DFT results

We ran HSE06 on perovskite NiGdO3 (Pnma, orthorhombic) and found that its magnetic moment is 1.60 Bohr magnetons per atom. As measured, NiGdO3 (Pnma) has a saturation moment per atom of 1.5 μB (powder, in a saturating field, 2 K, magnetization to 14 T).
When a (010) slab of monoclinic iron silicide Fe3Si4 (C2/m, monoclinic) (3.6 Å thick) is calculated with HSE06, the magnetic moment is 1.20 Bohr magnetons per atom.
When an atomically thin sheet of monoclinic chromium gallium selenide CrGaSe3 (P21/m, monoclinic) (2 monolayers) is calculated with HSE06, the magnetic moment is 0.60 Bohr magnetons per atom.
We ran PBEsol on a (11-20) slab of FePt2Au intermetallic (~8 Å thick, outermost Au replaced by Ag) and found that its magnetic moment is 0.94 Bohr magnetons per atom.
We ran r2SCAN on a (010) slab of monoclinic La3FeAu intermetallic (C2/m, monoclinic) (3.8 Å thick) and found that its magnetic moment is 0.04 Bohr magnetons per atom.
We ran BEEF-vdW on a (110) slab of tetragonal Co3Pt5 intermetallic (P4/mmm, tetragonal) (9.5 Å thick) and found that its magnetic moment is 0.96 Bohr magnetons per atom.
We ran HSE06 on a (110) slab of MnFeAl2 intermetallic (roughly 8 angstroms thick) and found that its magnetic moment is 1.52 Bohr magnetons per atom.
We ran r2SCAN+rVV10 on a (110) slab of tetragonal CoCu3Al4 intermetallic (P4/mmm, tetragonal) (4.1 Å thick) and found that its magnetic moment is 0.15 Bohr magnetons per atom.
When a (110) slab of cubic TiCoNiGa intermetallic (F-43m, cubic) (8.2 Å thick) is calculated with r2SCAN, the magnetic moment is 0.26 Bohr magnetons per atom.
When a (110) slab of Heusler AlCo2Ti (4.1 Å thick) is calculated with r2SCAN (remark: doubtful), the magnetic moment is 0.21 Bohr magnetons per atom.
When a (001) slab of orthorhombic Fe4Co intermetallic (Fmmm, orthorhombic) (9.9 Å thick) is calculated with HSEsol, the magnetic moment is 2.70 Bohr magnetons per atom.
When a (11-20) slab of trigonal MnTlSbI6 (P312, trigonal) (11.3 Å thick) is calculated with PBEsol, the magnetic moment is 0.56 Bohr magnetons per atom.